Calculated properties

Task: estimate the r2SCAN result for Ni-site Al (Al(Ni)) in NiHfP2 (space group P4/nmm) (1 of 8 replaced) (remark: doubtful).
Answer: substitution energy 0.7 eV

Q: What does PBEsol give for AgNi3In (space group C2/m)?
A: The magnetic moment is 0.0 μB/atom.

Q: What does vdW-DF3-opt1 give for a neutral N vacancy (V(N)) (site 2 of 2) in YSc2Ga3N6 (space group C2/m) (36 atoms per supercell)?
A: The theoretical widest gap near the Fermi level is 0.780 eV and the theoretical gap between filled and empty levels is 0.000 eV.

Q: What does r2SCAN+SOC give for a neutral Rh vacancy (V(Rh)) in a sheet of Nb2RhS6 (supercell size: 45 atoms, reference: pure elements)?
A: The formation energy is 3.2 eV.

Q: What does PBEsol give for the (010) surface plane of orthorhombic KCNS (9.9 Å thick film)?
A: The ionization potential is 6.0 eV.

Task: estimate the PBEsol result for In-site Ca (Ca(In)) in 3R-CuInO2 (1 of 7 replaced).
Answer: substitution energy -2.5 eV

Task: estimate the r2SCAN result for the (11-20) surface plane of Cr2AlC (space group R3m) (8.4 Å thick film) (remark: doubtful).
Answer: magnetic moment 0.7 μB/atom

Task: estimate the HSE06 result for the (101) surface of Ta4W5 (space group I4/mmm) (12.1 Å film).
Answer: theoretical band gap 0.0 eV

Q: What does HSE06 give for W substituting for Mn in MnAl6 (space group Cmcm) (1 in 4)?
A: The density of states within about 0.4 eV of the Fermi level is 0.227 states/eV per atom.

Q: What does r2SCAN give for Ti-site vanadium in Ti3Zn3N (space group Fd-3m) (1 of 12 replaced)?
A: The density of states within about 0.4 eV of the Fermi level is 0.647 states/eV per atom.

Q: What does rev-vdW-DF2 give for Ru2AgAu3O10 (space group Pmm2)?
A: The density of states within about 0.4 eV of the Fermi level is 0.255 states/eV per atom.

Task: estimate the PBEsol result for Ti substituting for Hf in C14 HfMn2 (space group P63/mmc) (1 in 12).
Answer: density of states within about 0.4 eV of the Fermi level 1.317 states/eV per atom, net spin moment of the cell 0.000 μB and largest spin moment on one atom 0.000 μB

Q: What does r2SCAN give for SrBiVO5 (space group P-1) (remark: doubtful)?
A: The electron effective mass is 2.47 m_e.

Task: estimate the PET-MAD-S 1.6 (machine-learned potential) result for Hf substituting for Ru in hcp Ru (space group P63/mmc) (1 in 36).
Answer: substitution energy -0.7 eV

Task: estimate the r2SCAN-L result for LaY2B6 (space group R-3m).
Answer: formation energy -0.5 eV/atom

Task: estimate the PET-OMat-S (machine-learned potential) result for ZnAlPS (space group Cm).
Answer: bulk modulus 74 GPa

Task: estimate the PBEsol result for Ba2CaUO6 (space group P2_1/c).
Answer: lattice constant a 6.119 Å, lattice constant b 6.094 Å and lattice constant c 10.54 Å
In experiments on it, a = 6.161, b = 6.119 Å (powder diffraction in P21/n, on the paper's own axes).

Task: estimate the r2SCAN+SOC result for the (001) surface plane of ScZr2P (space group Cmcm) (12.5 Å thick film).
Answer: density of states within about 0.2 eV of the Fermi level 0.905 states/eV per atom

Task: estimate the r2SCAN result for Fe-site Mn (Mn(Fe)) (next to 4 B, 8 Co, 1 Fe and 2 Ni) in Fe3Co4NiB4 (space group Cmm2) (1 of 9 replaced).
Answer: density of states within about 0.4 eV of the Fermi level 0.536 states/eV per atom, spin polarisation near the Fermi level -50.38 %, net spin moment of the cell 39.03 μB and largest spin moment on one atom 2.912 μB

Task: estimate the r2SCAN+D3(BJ) result for Zr2N2ClI (space group Pmm2).
Answer: volume 22 Å³/atom

Task: estimate the PET-OMat-S (machine-learned potential) result for a neutral Ni vacancy in TiPdNi4 (space group F-43m) (24-atom cell, from the pure elements).
Answer: formation energy 1.4 eV

Q: What does r2SCAN give for the (010) surface of K2N2Cl (space group C2/m) (8.4 Å film)?
A: The mean distance to the nearest neighbour is 2.175 Å, the distance between the film's outermost nuclei is 6.486 Å and the shortest distance between two atoms is 1.146 Å.

Q: What does HSE12 give for the (110) surface plane of Mn2FeGa (space group Fm-3m) (8.2 Å thick film) (remark: doubtful: it includes the strain energy of another functional's geometry)?
A: The surface energy is 1.0 J/m2.

Task: estimate the LDA result for MnFe2Ga (space group Fm-3m) (remark: not the ground state).
Answer: magnetic moment 0.5 μB/atom